Simulation summary

| crystal | space group | case | functional | calculated widest gap in the density of states around E$_{F}$ [eV] | calculated occupied-unoccupied gap [eV] | measured |
|---|---|---|---|---|---|---|
| Al$_{5}$As$_{4}$Sb | No. 8 | - | GGA-PBEsol | 0.609 | 0.609 | - |
| GaInSe$_{2}$ | No. 160 | - | PBE+D3(BJ) | 0.362 | 0.362 | - |
| HfSiC$_{2}$ | No. 156 | - | SCAN | 1.256 | 1.256 | - |
| SnCs$_{2}$I$_{6}$ double perovskite | - | titanium replacing tin (TiSn), sublattice concentration 1/4 | GGA-PBE | 0.430 | 0.430 | - |
| ZnCd$_{2}$MgS$_{4}$ | No. 156 | manganese replacing zinc (MnZn), sublattice concentration 1/4 | DFT-LDA | 1.084 | 1.084 | - |
| Al$_{2}$In$_{3}$AsSb$_{4}$ | No. 8 | neutral antisite indium on the aluminum sublattice (InAl) (next to 4 Sb), 30-atom supercell | r2SCAN0 | 1.704 | 1.704 | - |
| AlBAs$_{2}$ | No. 115 | - | r²SCAN | 0.593 | 0.593 | - |
| InGaAl4N6 | P3m1 | O substituting for N (site 4 of 6), 1 in 18 | DFT-LDA | 1.187 | 0.000 | - |
| GaCuSSe | No. 9 | cadmium replacing copper (CdCu), 25% Cd-doped, +0.75% (001) epitaxial strain ({001} in tetragonal indexing) | MS2 | 0.280 | 0.000 | undoped GaCuSSe (I-42d): band gap 2.08 eV (experimental value quoted from Samanta) |
| cubic ZrBaO$_{3}$ | No. 221 | hafnium replacing zirconium (HfZr), sublattice concentration 1/8 | GGA-PBEsol | 3.222 | 3.222 | undoped ZrBaO3 (cubic perovskite, Pm-3m): band gap 4.74 eV (UV-visible transmittance) |
| SiGe | No. 8 | - | HSE06@PBE | 0.630 | 0.630 | Si0.5Ge0.5 (alloy, amorphous): optical gap 1.43 eV (film, hydrogenated a-Si,Ge:H, about 50 at.% Ge, magnetron sputtered, Tauc plot) |
| Ti$_{2}$SrBaO$_{6}$ | No. 8 | - | HSE | 3.436 | 3.436 | Ba0.5Sr0.5TiO3 (alloy, Pm-3m): optical gap 3.05 eV (film, spin-coated at 5500 rpm on Si(100), annealed 850 C, reflectance Tauc plot) |